Computed values

PET-OMat-S (machine-learned potential) run on Ta2Nb2CrWN6 (space group P-6) finished: lowest q = 0 optical phonon frequency ν_opt (minus sign if imaginary) = 139.8 1/cm
r²SCAN+D3(BJ) run on Ta2W2Se7Te (space group P1) finished: volume per atom = 21.9 Å³/atom
r2SCAN run on LaTaO4 (space group Cmmm) finished: calculated minimum direct band gap = 3.242 eV
SCAN run on Ru2Co2PtSi10 (space group R3m) finished: calculated VBM–CBM gap = 0.00 eV
PBE run on Li4AgCl5 (space group Immm) finished: volume per atom = 18.4 Å³/atom
rev-vdW-DF2 run on PbHfCSn (space group P3m1) finished: volume per atom = 22.6 Å³/atom
vdW-DF2 run on Ga4SeTe5 (space group Cm), at 4 GPa finished: density of states within about 0.2 eV of the Fermi energy = 0.344 states/eV per atom
Tersoff (force field) run on wurtzite ZnO (space group P63mc), -2% uniaxial strain along [1-100] finished: lowest q = 0 optical phonon frequency ν_opt (minus sign if imaginary) = 148.4 1/cm
r²SCAN+rVV10 run on Pd4Pt2Si3 (space group Amm2) finished: density of states within about 0.2 eV of the Fermi energy = 0.183 states/eV per atom
PBE+D3(BJ) run on ordered Ga0.5Al0.5N (space group R3m) finished: hole effective mass (harmonic mean over directions) = 0.502 m₀
PBE run on NaLiTiCoO4 (space group Cm), under +3% shear between [001] and [010] (remark: doubtful) finished: total magnetic moment per atom = 0.38 Bohr magnetons per atom
rVV10 run on Ge2V2Te5 (space group P-3m1), +3% shear strain between [1-100] and [11-20] finished: density of states within about 0.2 eV of the Fermi energy = 0.828 states/eV per atom, spin polarization near the Fermi level = 94.72 %, largest atomic spin magnetic moment = 2.024 μB, strain energy = 1.909 meV atom⁻¹, shear stress = 0.720 GPa
EAM (force field) run on NiFe (space group C2/m) finished: volume per atom = 11.4 Å³/atom; vs lab value: NiFe (P4/mmm): volume 11.49 Å³/atom (diffraction)
SevenNet-l3i5 (machine-learned potential) run on ZrAlN2 (space group P-3m1) finished: compression modulus = 218 GPa
Stillinger-Weber (force field) run on CdZn3STe3 (space group Pm) finished: modulus of rigidity (Hill average) = 24.88 GPa, Young's modulus (Voigt–Reuss–Hill average) = 65.58 GPa
PBE run on HfZrCN (space group R3m), +2% (0001) biaxial strain finished: out-of-plane strain normal to (0001) = -1.203 %